Calculated properties

ordered Cd₀.₂₅Hg₀.₇₅Se₀.₇₅Te₀.₂₅ (space group R3m), Hg-site Zn, 1 in 12; HSE06 hybrid DFT; calculated widest gap in the density of states around EF: 0.285 eV; calculated occupied-unoccupied gap: 0.285 eV
α-copper(II) orthovanadate (space group P1̄), Cu-site Bi (4-fold site), 1 in 6; HSE06 hybrid DFT (remark: doubtful); calculated widest gap in the density of states around EF: 1.994 eV; vs measured: undoped Cu3V2O8 (P-1): band gap = 2.18 eV (powder, diffuse reflectance)
ordered AlAs₀.₆₂₅Sb₀.₃₇₅ (space group P1); mBJ; calculated widest gap in the density of states around EF: 1.594 eV; calculated occupied-unoccupied gap: 1.594 eV
RbTlBr3 (space group R-3); HSE06 hybrid DFT; calculated widest gap in the density of states around EF: 1.794 eV; calculated occupied-unoccupied gap: 1.793 eV
HP3-silicon(IV) sulfide, Si-site Cu, 1 in 8; HSE06 hybrid DFT; calculated widest gap in the density of states around EF: 3.100 eV; calculated occupied-unoccupied gap: 0.000 eV; net spin magnetisation per cell: 1 μB; largest atomic spin magnetic moment: 0.124 μB
molybdite (molybdic anhydride), Mo-site Ge, 25% Ge; HSE06 hybrid DFT (remark: doubtful); calculated widest gap in the density of states around EF: 1.203 eV; vs measured: undoped MoO3 (Pnma): band gap = 2.9 eV (crystalline)
H₂InAsO₅ (space group P1̄), As-site Si, 1 in 4; DD-r2SCANH; calculated widest gap in the density of states around EF: 4.812 eV; calculated occupied-unoccupied gap: 4.812 eV; net spin magnetisation per cell: 1 μB; largest atomic spin magnetic moment: 0.734 μB
WPbO₄ (space group P2₁3), W-site Te, 1 in 4; HSE06 hybrid DFT; calculated widest gap in the density of states around EF: 4.038 eV; calculated occupied-unoccupied gap: 4.038 eV; vs measured: undoped WPbO4 (I41/a): band gap = 4.7 eV (thermoluminescence and photocurrent)
NbOBrI₂ (space group C2); r2SCAN+D3(BJ); calculated widest gap in the density of states around EF: 1.307 eV; calculated occupied-unoccupied gap: 1.307 eV
Ba₂NCl (space group R3̄m), Cl-site I, 1 in 7; DD-PBE0; calculated widest gap in the density of states around EF: 2.417 eV; calculated occupied-unoccupied gap: 2.417 eV
Ca2Ta2O7 (space group Fd-3m); PBEsol0; calculated widest gap in the density of states around EF: 4.506 eV; calculated occupied-unoccupied gap: 4.506 eV
Ga₄Al₂As₅Sb (space group P1), As-site S (site 2 of 5), 1 in 10; r2SCAN meta-GGA; calculated widest gap in the density of states around EF: 0.681 eV; calculated occupied-unoccupied gap: 0.000 eV
LiSb3O8 (space group P21/c), Mg substituting for Li, 1 in 4; HSE06 hybrid DFT; calculated widest gap in the density of states around EF: 2.643 eV; calculated occupied-unoccupied gap: 0.000 eV
KMnSbI6 (space group P312), neutral Sb-on-I antisite, 27-atom cell; HSE06 hybrid DFT (remark: doubtful); calculated widest gap in the density of states around EF: 1.347 eV; calculated occupied-unoccupied gap: 1.347 eV; net spin magnetisation per cell: 13 μB; largest atomic spin magnetic moment: 4.515 μB
SrCuSF (space group P4/nmm); DSH; calculated widest gap in the density of states around EF: 3.902 eV; calculated occupied-unoccupied gap: 3.902 eV; vs measured: band gap = 3.1 eV
ordered HfS₀.₂₅Se₀.₂₅Te₁.₅ (space group Pm), neutral interstitial O, 24-atom cell; HSE06+D3(BJ); calculated widest gap in the density of states around EF: 0.325 eV; calculated occupied-unoccupied gap: 0.325 eV
NaBiHf₂O₆ (space group R3), neutral O vacancy (2-fold site), 40-atom cell; r2SCAN meta-GGA; calculated widest gap in the density of states around EF: 1.572 eV; calculated occupied-unoccupied gap: 1.572 eV
Ga₂AlP₂As (space group Pmm2), neutral interstitial O, 24-atom cell; revPBE0; calculated widest gap in the density of states around EF: 2.510 eV; calculated occupied-unoccupied gap: 2.510 eV
InSeS (space group P2₁/c), neutral interstitial O, 24-atom cell; HSE06 hybrid DFT; calculated widest gap in the density of states around EF: 2.136 eV; calculated occupied-unoccupied gap: 2.136 eV
ordered Ga₀.₃₇₅Al₀.₆₂₅Sb (space group R3m); HSE06 hybrid DFT; calculated widest gap in the density of states around EF: 1.223 eV; calculated occupied-unoccupied gap: 1.223 eV
In₂GaAl₃N₆ (space group R3), N-site C (site 2 of 4), 1 in 24; HSE06 hybrid DFT; calculated widest gap in the density of states around EF: 1.223 eV; calculated occupied-unoccupied gap: 1.056 eV; net spin magnetisation per cell: 1 μB; largest atomic spin magnetic moment: 0.406 μB
ordered Ga₀.₁₂₅Al₀.₈₇₅P (space group P4̄2m), neutral Al vacancy (site 2 of 4), 64-atom cell; HISS (remark: doubtful); calculated widest gap in the density of states around EF: 1.333 eV
YScAl₂N₄ (space group P2/m), neutral Y vacancy, 32-atom cell; DFT (PBEsol) (remark: doubtful: the moment doesn't fit the electron count, so bands are partly filled on this k-mesh); calculated widest gap in the density of states around EF: 0.768 eV; calculated occupied-unoccupied gap: 0.000 eV
AlVO4 (space group F-43m), Se substituting for O, 1 in 16; HSE06 hybrid DFT; calculated widest gap in the density of states around EF: 3.370 eV; calculated occupied-unoccupied gap: 3.370 eV